Simulation summary

When tetragonal ZrO2 (-1% biaxial strain parallel to (100)) is calculated with PBEsol, the volume is 11.0 Å³ per atom. Experimentally, unstrained ZrO2 (P42/nmc) has a volume of 11.13 Å³/atom (diffraction).

When Na2CaHfTe4 (space group P2/m) (-0.8% biaxial strain parallel to (001)) is calculated with optB88-vdW, the volume is 30.3 Å³ per atom.

When Rh5Sn (space group Cmmm) is calculated with HSE06, the volume is 14.4 Å³ per atom.

When NaLi3Be2Te3S (space group Cm) is calculated with HSE06, the volume is 21.2 Å³ per atom.